DFT results

- Ag2ZnGa (space group I-4m2): DFT-HSE06 computed bandgap 0.00 eV
- Sr2K2NiO2S2 (space group I4/mmm): DFT-r2SCAN computed bandgap 0.00 eV
- tetragonal InPS$_{4}$ (space group #82), +1.5% axial strain in the [001] direction: WC computed bandgap 2.27 eV [lab value: unstrained InPS4 (I-4): band gap 3.44 eV]
- rhombohedral BaCu$_{3}$ (space group #166): HSEsol computed bandgap 0.00 eV
- trigonal Ga$_{2}$BP$_{3}$ (space group #156): DFT-r2SCAN computed bandgap 1.14 eV
- orthorhombic gallium orthoniobate (space group #30): r2SCAN+D3(BJ)-ATM computed bandgap 3.62 eV
- monoclinic SnPtS$_{3}$Se (space group #8), +2% axial strain in the [001] direction: DFT (LDA) computed bandgap 0.35 eV
- tetragonal Cs$_{4}$TlCl$_{5}$ (space group #79): DFT-HSE06 computed bandgap 5.23 eV
- monoclinic lead niobate (space group #12), (001) plane strained biaxially by +3%: ωB97X computed bandgap 8.64 eV
- trigonal IrRh$_{5}$Ni$_{3}$ (space group #157), constrained to the Co$_{5}$IrNi$_{3}$ lattice: DFT-HSE06 computed bandgap 0.00 eV
- tetragonal Mg$_{4}$Au$_{3}$Ga (space group #123): DFT-r2SCAN computed bandgap 0.00 eV
- orthorhombic AlGa$_{4}$N$_{3}$O$_{3}$ (space group #25): DFT-HSE06 computed bandgap 3.59 eV
- LaPd4Zn2 (space group I4/mmm): DFT-HSE06 computed bandgap 0.00 eV
- Al2SnTe (space group I-42d): DFT-HSE06 computed bandgap 1.66 eV
- rhombohedral MgSnTe$_{2}$ (space group #166): OFR2 computed bandgap 0.00 eV
- tetragonal WFe$_{3}$Si$_{2}$ (space group #123), +1.5% axial strain in the [100] direction: DFT-PBEsol computed bandgap 0.00 eV
- cubic YSeCl (space group #216), constrained to the LaSeCl lattice: AM05 computed bandgap 2.45 eV
- β-trisilicon tetranitride: DD-r2SCANH computed bandgap 6.97 eV [lab value: Si3N4 (amorphous): band gap 5.0 eV (stoichiometric)]
- monoclinic BaSr$_{4}$N$_{2}$Se$_{2}$ (space group #12): DFT-r2SCAN computed bandgap 1.07 eV
- tetragonal Ga$_{2}$STe$_{2}$ (space group #109), constrained to the In$_{2}$STe$_{2}$ lattice: AM05 computed bandgap 0.51 eV
- CaY2Ag2Au (space group I4mm): DFT (LDA) computed bandgap 0.00 eV
- scheelite-type calcium molybdenum oxide, (001) plane strained biaxially by -1%: RS-DDH computed bandgap 5.78 eV [lab value: unstrained CaMoO4 (tetragonal scheelite, I41/a): band gap 3.79 eV (powder, UV-vis diffuse reflectance)]
- tetragonal InGa$_{2}$P$_{2}$As (space group #119), pressure: 6 GPa: DFT (LDA) computed bandgap 1.06 eV
- orthorhombic Cu$_{2}$CdSnTe$_{2}$S$_{2}$ (space group #42): DFT-PBEsol computed bandgap 0.00 eV